First-principles data

* LiCaPO4 [P61]: r2SCAN average volume per atom 11.5 Å^3/atom; vs experiment: LiCaPO4 (P31c): volume 11.63 Å³/atom (diffraction)
* Sr-Pd compound SrPd5 [P6/mmm, hexagonal]: r2SCAN density 9.24 g/cm³, decomposition energy ΔEd (compound minus competing phases) -12 meV/atom, cohesive energy Ec 4.10 eV per atom, electronic density of states at the Fermi level N(EF) 0.87 per eV per atom; vs experiment: density 9.266 g/cm³ (Cu5Ca type)
* Ra2HCl2F [P4/nmm]: r2SCAN enthalpy of formation -2.67 eV per atom
* ordered Mg0.5Cd0.5Te0.25Se0.75 [C2, monoclinic]: HSE06 calculated minimum vertical gap between the valence and conduction bands 2.38 eV